Calculated properties

Task: estimate the PBE result for orthorhombic SrMgSnSe4 (space group No. 43).
Answer: mean atomic volume 29.8 Å3/atom
In experiments on SrMgSnSe4 (Fdd2), the volume is 28.47 Å³/atom (293 K, diffraction).

Task: estimate the optB88-vdW result for schreibersite (triiron phosphide).
Answer: mean atomic volume 11.2 Å3/atom

Task: estimate the r2SCAN result for Heusler Ru2HfSn (space group Fm-3m).
Answer: mean atomic volume 16.4 Å3/atom

Q: What does r²SCAN0 give for orthorhombic Ba2InSbSe5 (space group No. 36)?
A: The mean atomic volume is 30.3 Å3/atom.
Experiment gives it a volume of 29.56 Å³/atom (153 K, diffraction).

Task: estimate the r²SCAN0 result for Nb (space group Im-3m).
Answer: mean atomic volume 17.9 Å3/atom
In experiments on it, the volume is 18.07 Å³/atom (diffraction).

Task: estimate the r²SCAN0 result for D022 tantalum trialuminide.
Answer: mean atomic volume 15.5 Å3/atom
Measurements on it find a volume of 15.75 Å³/atom (293 K, diffraction).

Q: What does BEEF-vdW give for cubic HoRh2 (space group No. 227)?
A: The mean atomic volume is 17.9 Å3/atom.
In experiments on it, the volume is 17.06 Å³/atom (diffraction).

Q: What does vdW-DF-cx give for monoclinic molybdenum pentafluoride (MoF5) (space group No. 12)?
A: The mean atomic volume is 15.7 Å3/atom.
Experimentally, it has a volume of 14.65 Å³/atom (diffraction).